In8GeSiO16 in P-1, at 6 GPa
functional: DFT (PBEsol)
calculated lowest direct band-gap energy E_dir: 1.239 eV

HgZnTe2 (mercury zinc telluride) in #156, ordered, space group P3m1, 33% unlike pairs
functional: DFT (PBE)
calculated band gap Eg: 0.00 eV

zinc-blende cadmium(II) sulfide, at p = 3 GPa
functional: Stillinger-Weber (force field)
cell volume per atom: 23.7 Å³/atom
experimental value: CdS (F-43m) at ambient pressure: volume = 24.81 Å³/atom (diffraction)

intermetallic Hg2CuSn in #225
functional: DFT (PBE)
lowest ω_opt(Γ) (< 0 if imaginary): -53.13 cm^-1

Y4AsO4Cl in C2/m
functional: PBE0@PBE
calculated lowest direct band-gap energy E_dir: 1.848 eV

Ga2Te2ClI, freestanding sheet, biaxial in-plane strain ε = +3%
functional: PW91
conduction-band effective mass: 0.24 mₑ

NbTaCuNaO6 in #146
functional: DFT-LDA
calculated density: 6.914 g/cm3
mean nearest-neighbour distance: 1.965 Å
cell parameter a: 5.245 Å
cell parameter along the c axis: 13.80 Å
Cu-site bond length averaged over the 6 nearest neighbours: 2.369 Å

chalcopyrite MgSiP2 in I-42d, +1.6% uniaxial strain along [001]
functional: DFT (PBEsol)
lowest ω_opt(Γ) (< 0 if imaginary): 113.7 cm^-1

ilmenite-type zinc tin trioxide
functional: hybrid DFT (HSE06)
calculated band gap Eg: 3.27 eV
experimental value: optical gap = 3.7 eV (at an unstated temperature, by optical absorption)

AgGaTe2 in I-42d
functional: PBE+D3
G_Hill: 15.91 GPa
Young's modulus (Voigt–Reuss–Hill average): 42.83 GPa
stiffness matrix element C11: 61.55 GPa
stiffness matrix element C12: 39.03 GPa
stiffness matrix element C13: 39.99 GPa

zirconium orthogermanate in #119, at p = 2 GPa
functional: DFT (PBEsol)
cell parameter a: 3.806 Å
cell parameter along the c axis: 10.21 Å
calculated density: 5.117 g/cm3
mean nearest-neighbour distance: 1.924 Å
smallest first-neighbour distance of oxygen: 1.883 Å
d_max from O to its first coordination shell: 2.424 Å

MgZn5O6 in R3
functional: BLYP
heat of formation: -1.87 eV per atom

zinc orthosilicate-II, biaxial ε∥ = -0.75%, (001) plane
functional: DFT (PBE)
conduction-band effective mass: 0.33 mₑ

TaOs2Al in Fm-3m
functional: MACE-MPA-0 (machine-learned potential)
cell volume per atom: 14.9 Å³/atom

WMoTe4 (tungsten molybdenum telluride) in #59, uniaxial strain ∥ [001]: -1.5%
functional: rVV10
remark: doubtful
directionally averaged hole effective mass (harmonic mean): 0.668 mₑ

Ga4P2AsSb in Pm
functional: DFT (PBE)
remark: doubtful
G_Hill: 38.39 GPa
Young's modulus (Voigt–Reuss–Hill average): 95.22 GPa
Poisson's ratio (Voigt–Reuss–Hill average): 0.240
Vickers hardness predicted by an empirical model: 5.797 GPa
speed of sound (longitudinal, polycrystalline): 4.893 km s⁻¹
S-wave velocity of the polycrystalline material: 2.861 km s⁻¹

Sc3AlN4 (scandium aluminum nitride) in #166, biaxial ε∥ = -0.75%, (10-10) plane
functional: PET-MAD-S 1.6+D3(BJ) (machine-learned potential)
cell volume per atom: 10.3 Å³/atom

Ni4Cu5Sn3 in P3m1
functional: PET-OMat-S (machine-learned potential)
cell volume per atom: 13.7 Å³/atom

strontium disilicide in #139
functional: optB88-vdW
stiffness matrix element C44: -10.64 GPa

Sr5Sb3O12 in #2, uniaxial strain ∥ [010]: +1.6%
functional: DFT (PBE)
cell volume per atom: 14.9 Å³/atom

RuPb2TaO6 (ruthenium lead tantalum oxide) in #225
functional: PET-OMat-S (machine-learned potential)
lowest ω_opt(Γ) (< 0 if imaginary): -97.66 cm^-1

intermetallic AgCu6In5 in #156, at p = 2 GPa
functional: DFT (PBEsol)
cell volume per atom: 16.8 Å³/atom

InGaN2 in P3m1, +1% biaxial strain in the (0001) plane
functional: PET-OMat-S (machine-learned potential)
remark: without LO-TO splitting
highest optical phonon frequency at Γ: 610 cm^-1

SnGeGaSb3Se8 in Pm
functional: DFT (r2SCAN)
remark: doubtful: it includes the strain energy of another functional's geometry
heat of formation: -0.15 eV per atom

NaTaOH3 in P-1
functional: DFT (r2SCAN)
density of states within about 0.4 eV of the Fermi energy: 0.100 states/eV per atom

TlGaAs2 (thallium gallium arsenide) in #123
functional: DFT (PBEsol)
heat of formation: 0.09 eV per atom

Ga4TeSeS2, freestanding sheet, biaxial in-plane strain ε = +2%
functional: PBE0@PBE
remark: doubtful
EA: 3.87 eV

NaNbS2 (sodium niobium sulfide) in #194, biaxial ε∥ = -1.5%, (0001) plane
functional: DFT (PBE)
cell volume per atom: 17.6 Å³/atom
experimental value: unstrained NaNbS2 (P63/mmc): volume = 17.81 Å³/atom (diffraction)

Pd5TlAs (palladium thallium arsenide) in #123, uniaxial strain ∥ [100]: -1%
functional: PET-OMat-S (machine-learned potential)
ΔE vs. the undeformed cell: 0.482 meV per atom
uniaxial normal stress (compression negative): -0.906 GPa

KCuH3 in I4/mcm, +1.5% biaxial strain in the (001) plane
functional: PET-OMAD-S (machine-learned potential)
lowest ω_opt(Γ) (< 0 if imaginary): 93.10 cm^-1

intermetallic Pt2Ga in #189
functional: rSCAN
cell volume per atom: 14.9 Å³/atom
experimental value: Pt2Ga (Pmma): volume = 14.74 Å³/atom (diffraction)

KCsClI in #160
functional: DFT (PBE)
remark: without LO-TO splitting
highest optical phonon frequency at Γ: 111 cm^-1